First-principles data

| formula | symmetry | case | theory | remark | result | measured |
|---|---|---|---|---|---|---|
| InAlGaAs3 | C2221 | (110) surface, 16.5 Å film | HSE06@PBE | - | theoretical minimum direct band gap 0.775 eV | - |
| TaW3S8 | Cm, no. 8 | - | PBE+D3(BJ) | - | theoretical band-gap energy 0.00 eV | - |
| Pb2HfTiO6 | P4mm, no. 99 | - | LAK | - | cell volume per atom 13.9 Å³/atom | - |
| CoNiB | Fmmm | (110) surface, 7.1 Å film | PBEsol | - | E_vac − EF 4.85 eV | - |
| Mn5Si3-type Y5Si3 | - | - | PBEsol | - | electronic density of states near the Fermi level (within about 0.4 eV) 0.674 states/eV per atom | - |
| Si3C2 | R-3m | neutral C vacancy (site 2 of 2), 40-atom cell, Si-rich | r2SCAN+rVV10 | doubtful: it includes the strain energy of another functional's geometry | formation enthalpy 3.77 eV | - |
| Sn3Si5 | I-42m, no. 121 | - | LAK | doubtful: it includes the strain energy of another functional's geometry | heat of formation 0.72 eV/atom | - |
| Li2Ga2SiGe | P-4m2, no. 115 | - | vdW-DF-C09 | - | excess enthalpy over a mechanical mixture of F-43m LiGaSi and F-43m LiGaGe 2.227 meV atom⁻¹ | - |
| IrO2 | P4_2/mnm, no. 136 | (001) facet, d_slab = 8.0 Å | PBE | - | surface energy γ 2.43 J m⁻² | - |
| Fe3Ni | Cmmm, no. 65 | (010) facet, d_slab = 3.9 Å | optB86b-vdW | doubtful: it includes the strain energy of another functional's geometry | surface energy γ 2.62 J m⁻² | - |
| Sr2TiSnO6 | I4/m, no. 87 | (100) facet, d_slab = 5.7 Å | PBE | - | electron affinity χ 2.42 eV | - |
| Zr2SnGeO8 | I-42m | - | PBE | - | D_calc 6.164 g/cm^3; mean nearest-neighbour distance 1.965 Å; lattice parameter a 5.050 Å; c-axis lattice parameter 10.60 Å; average distance from Zr to its 4 nearest neighbors 2.059 Å; average distance from Sn to its 4 nearest neighbors 2.201 Å | - |
| wolframite-type InVO4 | P2/c, no. 13 | - | SevenNet-0 (machine-learned potential) | - | cell volume per atom 11.6 Å³/atom | InVO4 (Cmcm): volume 13.53 Å³/atom (diffraction) |
| Li6Ta2NbO6 | P-31m, no. 162 | - | PBEsol | - | electronic density of states near the Fermi level (within about 0.4 eV) 0.174 states/eV per atom | - |
| Hf2ZrSeS5 | - | neutral Se-on-S antisite (site 2 of 3) in a sheet, 36-atom cell | PBEsol | - | ionization potential 6.09 eV | - |
| α-quartz SiO2 | P3221 | (0001) surface, 5.5 Å film | PET-OMat-S (machine-learned potential) | - | surface energy γ 2.23 J m⁻² | SiO2 (quartz, P3121): mean surface energy 0.78 J/m² (powder) |
| AgCl | - | thin (001)-oriented layer, approx. thickness 11 Å, Li instead of the outermost Ag | r2SCAN | - | ionization potential 5.72 eV | - |
| HfTiBr8 | P2, no. 3 | - | PBE+D3(BJ) | doubtful | average electron effective mass 3.36 m₀ | - |
| Bi2ScSbSe2Te4 | Pm | - | MS2 | - | harmonic mean of the directional hole effective masses 0.188 m₀ | - |
| W3MoSTe7 | Pm, no. 6 | ultrathin sheet, 1-layer | PBEsol | - | electronic density of states near the Fermi level (within about 0.2 eV) 0.253 states/eV per atom | - |
| Sn5C4Ge | Cm | neutral C vacancy (site 1 of 4), 30-atom cell, from the pure elements | PET-MAD-S 1.6 (machine-learned potential) | doubtful: it includes the strain energy of another functional's geometry | formation enthalpy -1.78 eV | - |
| Ta3NbS8 | C2/m, no. 12 | neutral niobium antisite on the tantalum site (site 1 of 2), supercell size: 24 atoms | optB88-vdW | - | electronic density of states near the Fermi level (within about 0.4 eV) 0.466 states/eV per atom | - |
| hexagonal diamond Sn | P63/mmc | - | PBEsol | doubtful | electronic density of states near the Fermi level (within about 0.2 eV) 0.050 states/eV per atom | - |
| AlGa3O6 | Cm | neutral Ga vacancy (site 3 of 3), 30-atom cell | PW91 | - | theoretical maximum bandgap in the neighbourhood of the Fermi energy 2.458 eV; theoretical energy of the lowest unoccupied state relative to the highest occupied state 0.052 eV | Al0.5Ga1.5O3 (alloy, monoclinic beta, C2/m): band gap 5.15 eV (film, XPS energy loss onset) |
| Ga6TeS2Se3 | - | ultrathin sheet | PBEsol | - | in-plane ⟨Y2D⟩ 72.50 N/m | - |
| TiWSi4 | F222 | - | MACE-MPA-0 (machine-learned potential) | - | min. optical phonon freq. at Γ (imag. as negative) 149.4 1/cm | - |
| HgZnSnSeS3 | P1, no. 1 | - | PET-OMAD-S (machine-learned potential) | - | K0 31 GPa | - |
| Sn3GeO8 | Immm, no. 71 | neutral missing oxygen atom (site 2 of 3), supercell size: 24 atoms | PBE | - | average displacement of first-nearest-neighbor atoms away from the defect site -0.016 Å; largest host-atom relaxation distance 0.576 Å | - |
| Fe3Co2Pt | P2/m, no. 10 | - | PBE | - | electronic density of states near the Fermi level (within about 0.4 eV) 0.840 states/eV per atom; spin polarization near EF -59.80 %; maximum spin magnetic moment on a single atom 2.869 μ_B | - |
| Pd4S | P-42_1c, no. 114 | (100) facet, d_slab = 7.7 Å | PBE | - | electronic density of states near the Fermi level (within about 0.2 eV) 0.627 states/eV per atom | - |
| PtCdSb3 | I4mm, no. 107 | ultrathin sheet, 1-layer | r2SCAN | doubtful: it includes the strain energy of another functional's geometry | heat of formation 0.11 eV/atom | - |
| PdSb2 | Pa-3, no. 205 | neutral antimony antisite on the palladium site, supercell of 24 atoms, under palladium-rich conditions | optB88-vdW | doubtful: it includes the strain energy of another functional's geometry | formation enthalpy 3.02 eV | - |